Computed values

Q: What does LDA give for ReW2NbSe8 (P3m1) (+4.5% shear strain between [11-20] and [1-100])?
A: The magnetic moment is 0.00 Bohr magnetons per atom.

Task: estimate the r2SCAN result for TaAlSr2O6 (P4/mmm) (at 8 GPa).
Answer: computed energy gap 1.36 eV

Task: estimate the PET-OMat-S (machine-learned potential) result for SnFeBa2O6 (Pmmm) (remark: doubtful).
Answer: min. optical phonon freq. at Γ (imag. as negative) 94.21 1/cm

In the lab, SiO2 (C2221) shows a = 5.034, b = 8.755, c = 8.212 Å (diffraction, on the paper's own axes). In the lab, unstrained SiO2 (α-tridymite, C2221) shows a density of 2.26 g/cm³.
Task: estimate the PBEsol result for orthorhombic tridymite (SiO2) (C222_1) (-0.8% biaxial strain in the (100) plane).
Answer: length of lattice vector a 4.977 Å, unit-cell parameter b 8.804 Å, unit cell dimension c 8.251 Å, density ρ 2.207 g/cm^3, average nearest-neighbour interatomic distance 1.614 Å and d_min(Si–first shell) 1.609 Å